Computed values

Calculations on KH3N3C3O3Cl (No. 160) with HISS yield a computed minimum direct band gap of 7.006 eV. With HSE06, we obtain for CsRbLi4BiSb (No. 25) (P = 4 GPa) a frequency of the lowest Γ-point optical mode (negative values denote imaginary frequencies) of 47.27 cm^-1. Calculations on CuS (No. 186) (-1.2% (0001) biaxial strain) with AM05 yield a DOS within ~0.4 eV of EF of 0.765 states/eV per atom. With GGA-PBEsol, we obtain for SiGe (Amm2) (on the lattice of SiSn) (remark: without LO-TO splitting) a maximum zone-center phonon frequency (no LO-TO splitting) of 346 cm^-1. As measured, Si0.5Ge0.5 (diamond-type random alloy, Fd-3m) has a highest zone-centre phonon of 490 cm⁻¹ (film, 300 K, Raman scattering). Calculations on ordered InCl0.4Br0.6 (No. 12) with GGA-PBEsol (remark: doubtful) yield a relative permittivity εr (electronic contribution, averaged over directions) of 7.035 and a long-wavelength index of refraction (isotropic average) of 2.652. Calculations on tetragonal PbTiO3 (No. 99) (+1% (110) biaxial strain) with HSE06 yield a computed bandgap energy of 3.08 eV. With r²SCAN, we obtain for Ca2Au2SeTeF2 (No. 99) a hole conductivity effective mass (directional harmonic mean) of 0.807 mₑ. Calculations on Pb2SnZnTe4 (No. 6) with r²SCAN yield a hole conductivity effective mass (directional harmonic mean) of 0.540 mₑ.